Calculated properties

With vdW-DF-cx, we obtain for the (001) surface of Pt2Ni3 in C2/m (12.6 Å film) (remark: doubtful: it includes the strain energy of another functional's geometry) a surface energy of 2.94 J m-2.
With r2SCAN, we obtain for a neutral aluminum-site vacancy (site 1 of 3) in Al3InO6 in R3, No. 146 (40-atom host supercell) a total spin magnetic moment of the cell of 3 Bohr magnetons and a largest atomic spin magnetic moment of 0.494 Bohr magnetons.
Calculations on a (111) slab of NiW3 in Pm-3m, No. 221 (4.5-Å-thick slab) with PBEsol yield a mean nearest-neighbour (NN) spacing of 2.586 angstrom, a slab thickness d between the centres of the outermost atoms of 2.183 angstrom and a minimum distance between any two atoms of 2.575 angstrom.
With r2SCAN, we obtain for a (010) slab of Zn3MgO4 in Cm, No. 8 (8.1-Å-thick slab) an ionization energy of 6.08 eV.
Calculations on the (100) surface of GaNbO4 in C2/m (17.9 Å film) with RPBE yield a CBM depth below vacuum of 4.18 eV.
In the lab, Sb2Se3 (Pnma) shows a volume of 26.92 Å³/atom (diffraction). With PBE+D4, we obtain for Sb2Se3 in Pnma an atomic volume of 26.4 Å³/atom.
With PBE, we obtain for phosphorus-site sulfur (site 2 of 3) in Sn2PbZn3P6 in P-4m2, No. 115 (site fraction 1/12) a unit-cell parameter a of 4.101 angstrom, a lattice constant c of 17.09 angstrom, a ⟨dNN⟩ (dopant site, 4-fold coordination) of 2.560 angstrom and a volumetric strain based on volume per atom of 1.256 %.
With PBEsol, we obtain for niobium-site tungsten in NbTaLi2O6 in R3, No. 146 (site fraction 1/4) a total spin magnetic moment of the cell of 0.998 Bohr magnetons.
Calculations on neutral antisite sulfur on the zinc sublattice (site 5 of 6) in Zn3S2Se in P3m1, No. 156 (36-atom host supercell) with PBEsol yield a mean outward NN displacement Δr around the defect of 0.095 angstrom and a maximum host-atom displacement of 0.262 angstrom.
In experiments on BaS (cubic, Fm-3m), the ionisation energy is 4.9 eV (298 K, photoelectric threshold). Calculations on a (110) slab of rock-salt barium monosulfide (4.4-Å-thick slab) with PBE0@PBE yield an ionization energy of 5.02 eV.
Calculations on cadmium-site indium (site 2 of 2) in MnCd2S3 in P3m1, No. 156 (12.5% In-doped) with PBE (remark: not the ground state) yield a unit-cell parameter a of 4.127 angstrom, a lattice constant c of 10.11 angstrom, a ⟨dNN⟩ (dopant site, 4-fold coordination) of 2.594 angstrom and a volumetric strain based on volume per atom of 0.884 %.
With r2SCAN+D3(BJ), we obtain for a sheet of In2TeSe in R3m (1 layer) a computed electronic band gap of 1.56 eV.